{"formula": "ordered SnS₁.₅Se₀.₅", "sg": "P3̄m1", "case": "in the Mo₂S₃Se lattice", "xc": "r2SCAN+D3(BJ)", "theoretical band gap Eg [eV]": 0.00}
{"formula": "cubic calcium difluoride", "case": "(001) biaxial strain, ε = -2.4%", "xc": "PBEsol", "lowest optical phonon frequency at Γ (imaginary shown as negative) [1/cm]": 272.0, "relative permittivity εr (electronic contribution, averaged over directions)": 2.340, "experiment": "unstrained CaF2 (fluorite, Fm-3m): electronic permittivity = 2.06 (above 10^12 Hz)"}
{"formula": "Au5CoSn6", "sg": "P-3m1", "xc": "SevenNet-0 (machine-learned potential)", "VRH shear modulus G [GPa]": 13.54, "Young's modulus E in the Hill approximation [GPa]": 38.39, "C11 [GPa]": 90.77, "C12 [GPa]": 71.52, "C13 [GPa]": 67.16, "C33 [GPa]": 103.2}
{"formula": "α-CsSnI3", "sg": "Pm-3m", "xc": "MACE-MPA-0 (machine-learned potential)", "V/N [Å³/atom]": 49.7, "experiment": "CsSnI3 (Pnma): volume = 43.59 Å³/atom (300 K, diffraction)"}
{"formula": "neodymium orthotantalate", "sg": "P2/c", "xc": "PET-OMat-S (machine-learned potential)", "V/N [Å³/atom]": 13.5, "experiment": "NdTaO4 (C2/c): volume = 13.12 Å³/atom (diffraction)"}
{"formula": "germanium(IV) selenide", "case": "ultrathin sheet", "xc": "r2SCAN", "CBM depth below vacuum [eV]": 5.72}
{"formula": "cubic BZO", "sg": "Pm3̄m", "case": "+0.5% strain applied along the [111] axis", "xc": "RPBE", "V/N [Å³/atom]": 15.5, "experiment": "unstrained BaZrO3 (Pm-3m): volume = 14.73 Å³/atom (diffraction)"}
{"formula": "Cl1 La1 Lu1 P1", "sg": "R3m", "case": "in the LuYPCl lattice", "xc": "LAK", "DOS within ~0.2 eV of EF [states/eV per atom]": 0.392, "Fermi-surface average of vF [10⁵ m/s]": 5.832}